Simulation summary

Experimentally, SnO2 (P42/mnm) has an electron affinity of 4.9 eV. At the GGA-PBEsol level, rutile stannic oxide (100) in #136 (7.2 Å thick) shows an E_vac − E_CBM of 6.47 eV.
According to PET-OMat-S+D3(BJ) (machine-learned potential), KNaH2S2 in #6 has a volume per atom of 19.5 A^3/atom.
According to revTPSS, HfZrCN in #156 has a near-Fermi-level density of states (DOS, window half-width ≈ 0.4 eV) of 0.321 states/eV per atom.
At the PBEsol+D3(BJ) level, a 2D sheet of Sn2SiGeSe2S6 shows an IP of 6.07 eV.
According to GGA-PBE, a neutral O interstitial in GaAl3N4 in R-3m (32-atom cell, from the pure elements) has a formation energy E_f of 1.76 eV.
According to DFT-LDA, WMo2 in #65 has a volume per atom of 15.1 A^3/atom.
According to GGA-PBEsol, ZrTiSiGe (010) in #11 (3.7 Å thick) has a calculated bandgap energy of 0.00 eV.
According to HSE06@PBE, CdAgAsO4 in Cmcm has a calculated bandgap energy of 1.77 eV.
At the r²SCAN level, oxygen replacing carbon (site 1 of 2) in Hf5C3N2 in #12 (1 out of 9) (remark: doubtful) shows a ΔE_sub of -3.30 eV.
Measurements on CaTe (Fm-3m) find a = 6.345 Å (rocksalt) and a density of 4.33 g/cm³ (B1). At the GGA-PBEsol level, rocksalt calcium telluride shows a length of lattice vector a of 6.297 angstrom, a crystallographic density Dx of 4.460 g/cm³, a mean nearest-neighbor separation of 3.149 angstrom and a shortest interatomic distance d_min of 3.149 angstrom.
At the rVV10 level, a 2D sheet of In2SbBi in #99 (layer number N = 1) shows a calculated bandgap energy of 0.00 eV.
According to HSE, HgTiN2 (11-20) in #156 (6.9 Å thick) has a calculated direct band gap of 2.410 eV.
According to r²SCAN, platinum replacing nickel in CoNiGeSi3 in #160 (1 out of 4) has a near-Fermi-level density of states (DOS, window half-width ≈ 0.4 eV) of 0.216 states/eV per atom.
At the PBEsol0 level, InB2AlP4 in Amm2 shows a calculated bandgap energy of 1.76 eV.
At the r²SCAN level, Sn3Si2CGe4 (100) in #44 (8.0 Å thick) shows a near-Fermi-level density of states (DOS, window half-width ≈ 0.2 eV) of 0.365 states/eV per atom.
At the EAM (force field) level, the (100) surface of CoFe in Cmmm (9.9 Å film) shows a surface energy of 2.00 J m⁻².
At the GGA-PBEsol level, HfTi2N3 in P-3m1 (remark: doubtful: it includes the strain energy of another functional's geometry) shows a formation energy of -1.93 eV/atom.
At the DFT-LDA level, Hf2Cd in I4/mmm (remark: doubtful: it includes the strain energy of another functional's geometry) shows a formation energy of -0.08 eV/atom.
At the DFT-LDA level, a sheet of BiSbS3 in Cm (2 layers) (remark: doubtful) shows an IP of 6.29 eV.
As measured, NiSi (Pnma) has a work function of 4.82 eV. According to r²SCAN, nickel monosilicide (100) in #59 (4.4 Å thick) (remark: doubtful) has a vacuum work function of 4.69 eV.
Measurements on GaAlO3 (alloy, R-3c) find a band gap of 6.45 eV (film, XPS energy-loss onset). At the PBE0@PBE level, GaAlO3 in Cm shows a calculated widest DOS gap near the Fermi level EF of 5.712 eV and a calculated ε(lowest unoccupied) − ε(highest occupied) of 5.712 eV.
At the GGA-PBEsol level, antimony replacing arsenic in RbKAs2F12 in #2 (1 out of 4) (remark: doubtful) shows a ΔE_sub of -0.72 eV.
According to AM05, a thin film exposing the (11-20) face of titanium(II) sulfide (≈11 Å thick, S → Te substitution at the outermost S sites) has a calculated bandgap energy of 0.00 eV.
Measurements on BaSe (Fm-3m) find a volume of 35.94 Å³/atom (diffraction). At the MACE-MPA-0 (machine-learned potential) level, rocksalt barium selenide shows a volume per atom of 37.1 A^3/atom.